We ran DFT-LDA on orthorhombic NiBiTe (space group Pmn2<sub>1</sub>) and found that its density of states within about 0.2 eV of the Fermi level is 0.570 states/eV per atom. We ran revTPSS on hexagonal Zr<sub>4</sub>GaN<sub>2</sub>S (space group P-6m2) and found that its volume is 15.4 Å³/atom. When tetragonal Fe<sub>8</sub>Co<sub>2</sub>GaSn (space group I4/mmm) is calculated with HSE06 hybrid DFT (remark: doubtful: it relaxed to a cell whose proportions differ from the given one's by over 8%), the theoretical band gap is 0.00 eV. We ran DFT (PBEsol) on BaAgGe3 (space group I4mm) and found that its volume is 22.2 Å³/atom. When monoclinic Cs<sub>3</sub>Rb<sub>3</sub>H<sub>3</sub>BrCl<sub>2</sub> (space group Cm) is calculated with vdW-DF3-opt1, the energy of mixing from CsRbHCl and CsRbHBr in the R3m structure is 1.480 meV/atom. We ran r2SCAN meta-GGA on cubic Ba<sub>2</sub>AuP (space group Fm-3m) and found that its mean electron effective mass is 0.17 m_e. When orthorhombic Mg<sub>2</sub>Zn<sub>2</sub>S<sub>3</sub>Te (space group Amm2) is calculated with DFT (PBEsol) (remark: doubtful), the mean electronic relative permittivity is 5.728 and the long-wavelength refractive index (mean over directions) is 2.393. In the lab, MgWO4 (P2/c) shows a band gap of 4.95 eV (77 K, excitation threshold of thermally stimulated luminescence). We ran DD-r²SCANH on huanzalaite (magnesium wolframate) and found that its theoretical smallest direct gap is 5.924 eV. We ran DFT (PBEsol) on tetragonal ordered Hf<sub>0.75</sub>Zr<sub>0.25</sub>C (space group I4/mmm) and found that its phonon-limited resistivity at 300 K is 14.8 μΩ cm. We ran vdW-DF3-opt1 on tetragonal LiAgGa<sub>2</sub>Te<sub>4</sub> (space group I-4) (uniaxial strain ε = +3.6% along [110]) and found that its volume is 30.2 Å³/atom. When orthorhombic Co<sub>2</sub>CuAl (space group Fmmm) is calculated with HISS (remark: doubtful: the cell isn't fully relaxed), the volume is 12.6 Å³/atom. When SrH2S2 (space group P-3m1) is calculated with DD-r²SCANH, the theoretical band gap is 5.75 eV. Experimentally, GeSe2 (P21/c) has a band gap of 2.5 eV (crystalline). We ran OFR2 on GeSe2 (space group P41212) and found that its theoretical smallest direct gap is 1.596 eV. We ran DFT (PBEsol) on orthorhombic PtPd<sub>5</sub>GeSi<sub>2</sub> (space group Amm2) and found that its volume is 14.3 Å³/atom. When cubic Ca<sub>3</sub>InO (space group Pm-3m) (at 4 GPa) is calculated with DFT (PBEsol), the phonon-limited resistivity at 300 K is 44.3 μΩ cm. When monoclinic Ca<sub>4</sub>SnGeP<sub>4</sub> (space group Cm) is calculated with SCAN, the mean electron effective mass is 0.31 m_e. We ran SevenNet-0 (machine-learned potential) on tetragonal InGa<sub>2</sub>Al<sub>2</sub>As<sub>5</sub> (space group I-4m2) and found that its shear modulus (Hill average) is 25.62 GPa, its Young's modulus (Hill average) is 66.72 GPa, its elastic constant C11 is 96.17 GPa, its elastic constant C12 is 29.62 GPa, its elastic constant C13 is 42.53 GPa and its elastic constant C33 is 84.72 GPa. We ran PET-MAD-S 1.6 (machine-learned potential) on rhombohedral KNaPbHgCl<sub>6</sub> (space group R3) and found that its bulk modulus is 27 GPa. We ran r²SCAN-L on rhombohedral InAl<sub>3</sub>P<sub>2</sub>As<sub>2</sub> (space group R3m) ((0001) biaxial strain, ε = +1%) and found that its volume is 23.2 Å³/atom. We ran DFT (PBEsol) on rhombohedral BaSbO<sub>3</sub> (space group R-3) (remark: doubtful) and found that its hole mass (harmonic mean over directions) is 0.642 m_e. When BaSr3Cl8 (space group Pm-3m) is calculated with DFT (PBEsol), the bulk modulus is 37 GPa. We ran DFT-LDA on 2H-niobium(IV) sulfide (space group P6<sub>3</sub>/mmc) ((0001) biaxial strain, ε = -2.4%) and found that its volume is 16.8 Å³/atom. When orthorhombic Zr<sub>5</sub>Ru (space group Cmmm) is calculated with r2SCAN meta-GGA, the lowest optical phonon at the zone centre (negative if imaginary) is 75.53 cm⁻¹. We ran HSE06 hybrid DFT on tetragonal ordered Rb<sub>0.5</sub>Li<sub>0.5</sub>Cl (space group P4/nmm) and found that its volume is 26.5 Å³/atom. When tetragonal AgHg<sub>2</sub>InSe<sub>4</sub> (space group I-42m) is calculated with DFT (PBEsol), the shear modulus (Hill average) is 14.39 GPa, the Young's modulus (Hill average) is 39.58 GPa, the elastic constant C11 is 63.64 GPa, the elastic constant C12 is 47.68 GPa, the elastic constant C13 is 47.45 GPa and the elastic constant C33 is 62.82 GPa. When orthorhombic ordered Si<sub>0.5</sub>Ge<sub>0.125</sub>Sn<sub>0.375</sub> (space group Cmm2) (+4.5% biaxial strain in (001), no Poisson relaxation) is calculated with GFN1-xTB (tight binding), the energy relative to the unstrained cell is 66.13 meV/atom and the mean in-plane stress, positive in tension is 5.732 GPa. We ran r2SCAN meta-GGA on orthorhombic TaW<sub>3</sub>Mo<sub>4</sub> (space group Pmmm) (cell parameters taken from TaNb<sub>3</sub>Mo<sub>4</sub>) (remark: without LO-TO splitting) and found that its highest zone-center phonon frequency is 248 cm-1. We ran DFT (PBEsol) on trigonal In<sub>2</sub>Ga<sub>2</sub>As<sub>3</sub>Sb (space group P3m1) (at 1 GPa) and found that its lowest optical phonon at the zone centre (negative if imaginary) is 25.77 cm⁻¹. As measured, unstrained WS2 (P63/mmc) has a highest zone-centre phonon of 438.3 cm⁻¹ (powder, 300 K, infrared reflectance). We ran HSE06+D3 on 3R-tungsten(IV) sulfide (space group R3m) (under +2.4% shear between [11-20] and [1-100]) (remark: without LO-TO splitting) and found that its highest zone-center phonon frequency is 457 cm-1. We ran r²SCAN+D3(BJ) on monoclinic HfZrSeTe<sub>3</sub> (space group Cm) and found that its volume is 29.7 Å³/atom. When GaAl2P3 (space group Immm) is calculated with MS0, the volume is 16.3 Å³/atom. We ran DFT (PBEsol) on tetragonal NaCd<sub>2</sub>GaSe<sub>4</sub> (space group I-42m) and found that its volume is 27.3 Å³/atom.